Calculated properties

AuAsS (space group Pca2_1)
functional: rev-vdW-DF2
volume: 22.1 Å³ per atom

C40 NbSi2 (space group P6222), (0001) surface, 13.1 Å film
functional: r²SCAN
work function: 4.04 eV
experimental value: NbSi2 (P6222): work function 4.34 eV

MgYAu2 (space group P4/mmm), (110) surface, 9.6 Å film
functional: HSE12s
remark: doubtful: it includes the strain energy of another functional's geometry
surface energy: 0.87 J/m²

orthorhombic ZnSiN2 (space group Pna2_1), lead on the silicon site (Pb_{Si}), sublattice concentration 1/8
functional: DD-r2SCANH
computed widest gap near the Fermi level: 4.350 eV
computed gap between filled and empty levels: 4.350 eV

Rb3FeO3 (space group C2/m), tin on the iron site (Sn_{Fe}), sublattice concentration 1/6
functional: r2SCAN+rVV10
net spin moment of the cell: 4 μB
largest spin moment on one atom: 3.689 μB

Fe5Co3PdNi (110) (space group P4mm), 7.6 Å thin film
functional: HSE
net magnetic moment: 2.26 μB per atom

RhPt3In (space group Cmcm), (001) surface, 7.9 Å film
functional: GGA-PBEsol
computed band gap: 0.00 eV

CaZrO3 (space group Cmcm)
functional: SevenNet-l3i5 (machine-learned potential)
bulk modulus: 129 GPa
experimental value: CaZrO3 (Pnma): bulk modulus 154 GPa (high-pressure diffraction)

Yb3Si5 (space group P31m), Sn substituting for Si (3-fold site), 1 in 15
functional: r²SCAN
remark: doubtful
density of states within about 0.4 eV of the Fermi level: 3.319 states/eV per atom

Ca2ScAg3 (space group P4/mmm)
functional: rSCAN
density of states within about 0.4 eV of the Fermi level: 0.699 states/eV per atom

Ba2CuZnO4 (space group P4/mmm)
functional: PBEsol+DMFT
largest lasting moment of a d shell in the paramagnet: 0.578 μB
largest instantaneous moment of a d shell: 0.876 μB

Sc2SiSe (space group Cmcm), (110) surface, 7.6 Å film
functional: r²SCAN
mean distance to the nearest neighbour: 2.610 Å
distance between the film's outermost nuclei: 6.715 Å
shortest distance between two atoms: 2.501 Å

InSb3S2Te4 (space group P1)
functional: r2SCAN+D3(BJ)
remark: doubtful
hole mass (harmonic mean over directions): 0.292 m_e

SnSSe (space group C2/c)
functional: HSE06+D3
lattice constant a: 12.52 Å
lattice constant b: 7.459 Å
lattice constant c: 6.458 Å
density: 5.062 g/cm³
mean distance to the nearest neighbour: 2.599 Å
β of the conventional cell: 90.37 °

stannite-type Cu2CdSnS4, vanadium on the tin site, sublattice concentration 1/4
functional: GGA-PBEsol
net spin moment of the cell: 0.924 μB
largest spin moment on one atom: 1.010 μB

AgCuIn2Se4 (100) (space group I-42m), 5.9 Å thin film
functional: HSE
computed band gap: 1.28 eV
experimental value: AgCuIn2Se4 (alloy, I-42d): band gap 1.09 eV (film, 300 K, optical transmission)

MgAuIn (110) (space group F-43m), 11.4 Å thin film
functional: r²SCAN
remark: doubtful
density of states within about 0.2 eV of the Fermi level: 0.434 states/eV per atom

cubic TiC, germanium on the titanium site (Ge_{Ti}), sublattice concentration 1/16
functional: HSE
substitution energy: 6.35 eV

LiAg2SbSe4 (space group I-4)
functional: PBEsol0
computed gap between filled and empty levels: 1.777 eV

InAl3As3P (space group Pm)
functional: PET-OMat-S (machine-learned potential)
shear modulus (Hill average): 36.89 GPa
Young's modulus (Hill average): 93.05 GPa
energy of mixing from InAl3As4 and InAl3P4 in the Pmm2 structure: 3.368 meV/atom
Poisson's ratio (Hill average): 0.261
Vickers hardness (empirical estimate): 5.570 GPa
longitudinal speed of sound in a polycrystal: 5.422 km/s

ScCl2Br (space group C2/m)
functional: r2SCAN+D3(BJ)
mean distance from Sc to its 6 nearest neighbours: 2.543 Å

Au3CuIn (001) (space group Pmmn), 15.6 Å thin film
functional: HISS
remark: doubtful: it includes the strain energy of another functional's geometry
surface energy: 0.90 J/m²

Pd2NiTe6 (space group P-31m)
functional: PET-OMat-S (machine-learned potential)
formation energy: -0.31 eV per atom

Pb3CdS4 (space group Pm-3m)
functional: LAK
computed band gap: 0.00 eV

VSe2 (space group P63/mmc), sheet, 4 layers
functional: r²SCAN
computed band gap: 0.00 eV

Zr3GeO8 (space group I-42m), selenium on the germanium site (Se_{Ge}), sublattice concentration 1/4
functional: r2SCAN+rVV10
substitution energy: 5.13 eV

Pd2B (space group Pnnm), (001) surface, 7.8 Å film
functional: HSE
computed band gap: 0.00 eV

pyrochlore Lu2Sn2O7, titanium on the lutetium site (Ti_{Lu}), sublattice concentration 1/8
functional: r²SCAN
substitution energy: 3.23 eV

Zr3TiFe4H4 (space group Fmm2)
functional: SOGGA11
formation energy: -0.28 eV per atom

ZnBi2O4 (010) (space group C2/m), 6.8 Å thin film
functional: r2SCAN+rVV10
ionization potential: 5.61 eV

RbScTe2 (space group R-3m), (11-20) surface, 10.6 Å film
functional: r2SCAN+D3(BJ)-ATM
surface energy: 0.50 J/m²

Zr6NbRh5 (space group Immm), (001) surface, 20.6 Å film
functional: r²SCAN
surface energy: 1.61 J/m²